formula & symmetry & case & measured & theory & remark & cell volume per atom [Å3/atom] \\
\hline
tetragonal SrHgIn$_2$Ge & I4mm & -1.6% equibiaxial strain in (110) & - & PBEsol & - & 25.6 \\
monoclinic magnesium metasilicate & P2$_1$/m & - & MgSiO3 (Pbca): volume = 10.42 Å³/atom (diffraction) & SevenNet-0+D3(BJ) (machine-learned potential) & - & 11.0 \\
tetragonal CaMn$_2$Sn$_2$ & I4/mmm & - & - & PBEsol & - & 21.6 \\
Mg2InGa & P4/mmm & - & - & SevenNet-l3i5 (machine-learned potential) & - & 21.4 \\
trigonal Na$_2$ThP$_2$ & P$\bar{3}$m1 & - & - & PBEsol & - & 24.0 \\
rhombohedral ordered Mg$_{0.4}$Cd$_{0.6}$Te & R3m & -3% equibiaxial strain in (10$\bar{1}$0) & - & PBEsol & - & 32.8 \\
monoclinic NaAlSe$_2$ & C2/c & +0.8% equibiaxial strain in (001) & - & LDA & doubtful: it relaxed to a cell whose proportions differ from the given one's by over 8% & 23.4 \\
tetragonal AGSe & P4$_2$/m & - & AgGaSe2 (I-42d): volume = 24.26 Å³/atom (diffraction) & PET-OMAD-S (machine-learned potential) & - & 29.3 \\
tetragonal RePd$_8$ & I4/mmm & - & - & r2SCAN+rVV10 & - & 14.6 \\
SnBr2 & C2/m & - & - & LDA & - & 29.2 \\
orthorhombic InGa$_3$PSb$_2$As & Pmm2 & - & - & PBEsol & - & 26.2 \\
MgAl2GeN4 & I-4 & - & - & PET-MAD-S 1.6 (machine-learned potential) & - & 11.0 \\
HfZrSi2O8 & I-4 & +1.2% biaxial strain in the (001) plane & - & r2SCAN & - & 9.9 \\
beta-lead(II) oxide & Pbcm & - & volume = 19.08 Å³/atom (diffraction) & SCAN+rVV10 & - & 19.0 \\
AlB2-type chromium diboride & P6/mmm & - & volume = 7.82 Å³/atom (diffraction) & SOGGA & - & 7.3 \\
SrLaAl2Si2 & P-3m1 & - & - & PET-OMAD-S (machine-learned potential) & - & 23.2 \\